Calculated properties

Compound  Symmetry  Case  Theory  Remark  Result  experimental value
tetragonal Al3Ni2V  P4/mmm  -  optB86b-vdW  doubtful: it includes the strain energy of another functional's geometry  formation enthalpy -0.5 eV atom⁻¹  -
monoclinic ordered InP0.5Sb0.5  Pm  Pb atom occupying an In lattice site (Pb_In) (site 4 of 6), substituted fraction x = 1/12  HSE  -  calculated E_gap (HOMO-LUMO) 0.000 eV  -
tetragonal Pd3La2MgAs4  P-4m2  -  N12-SX  -  D(E) averaged from about 0.4 eV below to about 0.4 eV above EF 0.266 states/eV per atom  -
orthorhombic In4B4P2Sb5As  Fmm2  -  GGA-PBEsol  -  D(E) averaged from about 0.4 eV below to about 0.4 eV above EF 0.138 states/eV per atom; mixing energy relative to In2B2PSb3 and In2B2PAs3 in the P-4m2 structure -0.499 meV per atom  -
tetragonal InPd2Ti2  P4/mbm  (100) surface, 14.7 Å thick layer  r²SCAN  -  work function 3.9 eV  -
MgCd4O5  -  (001) film, about 9 Å thick, with Zn for the outermost Cd  HSE  -  electron affinity χ 4.5 eV  -
tetragonal Nb2ScSi2  P4/mbm  (100) surface, 17.1 Å thick layer  r²SCAN  -  work function 3.8 eV  -
Sr2RuFeO6  C2/m  -  GGA-PBEsol  doubtful: the moment doesn't fit the electron count, so bands are partly filled on this k-mesh  D(E) averaged from about 0.4 eV below to about 0.4 eV above EF 0.515 states/eV per atom; spin polarization near EF 29.43 %; largest local magnetic moment (spin contribution) 2.776 μ_B  -
triclinic In4Ba9N  P-1  neutral vacancy on the In sublattice (V_In), 28-site supercell, all Δμ = 0 relative to the elemental phases  HSE  doubtful: it includes the strain energy of another functional's geometry  formation enthalpy 0.9 eV  -
tetragonal ordered Cs2Sr0.5Ca0.5MgBi2  I-42m  -  PBEsol+D3  doubtful: it includes the strain energy of another functional's geometry  mixing energy relative to Cs2SrMgBi2 and Cs2CaMgBi2 in the P-4m2 structure 0.483 meV per atom  -
rhombohedral Al4Rh3  R-3m  (0001) surface, 13.4 Å thick layer  r2SCAN+D3(BJ)-ATM  -  surface energy σ 1.8 J m-2  -
orthorhombic ordered Ga0.5Al0.5Sb  Pmn21  (100) surface, 13.0 Å thick layer  r²SCAN  -  surface energy σ 0.5 J m-2  -
trigonal Sn3Ag5Pd4  P3m1  As atom occupying a Sn lattice site (As_Sn) (next to 6 Ag and 6 Sn), substituted fraction x = 1/12  HSE  -  D(E) averaged from about 0.4 eV below to about 0.4 eV above EF 0.277 states/eV per atom  -
monoclinic HfSe3  P21/m  -  rev-vdW-DF2  -  calculated largest spacing between adjacent energy levels near the Fermi level 0.264 eV; calculated E_gap (HOMO-LUMO) 0.264 eV  band gap = 1.02 eV
monoclinic Nb2CaO6  C2/m  (010) surface, 3.8 Å thick layer  HSE  -  calculated minimum vertical band gap 4.986 eV  -
tetragonal VLaO4  -  Y atom occupying a La lattice site (Y_La), substituted fraction x = 1/8  HSE  -  calculated largest spacing between adjacent energy levels near the Fermi level 4.563 eV; calculated E_gap (HOMO-LUMO) 4.563 eV  undoped VLaO4 (monoclinic monazite, P21/c): band gap = 3.5 eV (powder)
tetragonal Pt2MnSc  I4/mmm  (100) surface, 8.2 Å thick layer  PBEsol+DMFT  -  calculated band gap 0.0 eV  -
Zr5Pb3Se  P63/mcm  neutral Se vacancy, 36-atom cell  r²SCAN  -  D(E) averaged from about 0.4 eV below to about 0.4 eV above EF 0.498 states/eV per atom  -
hexagonal Rh3Ru  P63/mmc  (0001) surface, 4.3 Å thick layer  HISS  doubtful: it includes the strain energy of another functional's geometry  surface energy σ 2.3 J m-2  -
tetragonal GaIr2W  P4/mmm  (110) surface, 10.0 Å thick layer  r2SCAN+SOC  doubtful: it includes the strain energy of another functional's geometry  surface energy σ 2.6 J m-2  -
CuAl2-type In2Cu  I4/mcm  -  GGA-PBEsol  -  atomic volume 19 A^3/atom  -
TaIr  Pmma  Nb substituting for Ta (site 2 of 2), 16.7% Nb  LDA  -  D(E) averaged from about 0.4 eV below to about 0.4 eV above EF 0.771 states/eV per atom  -
triclinic GaIn2B7N10  P1  -  r²SCAN  doubtful  average electron effective mass 0.79 mₑ  -
orthorhombic Pt3Mo  Pmmm  Ni atom occupying a Pt lattice site (Ni_Pt) (next to 4 Mo and 8 Pt), Ni doping level: 4.17%  r2SCAN+rVV10+SOC  -  D(E) averaged from about 0.4 eV below to about 0.4 eV above EF 0.777 states/eV per atom  -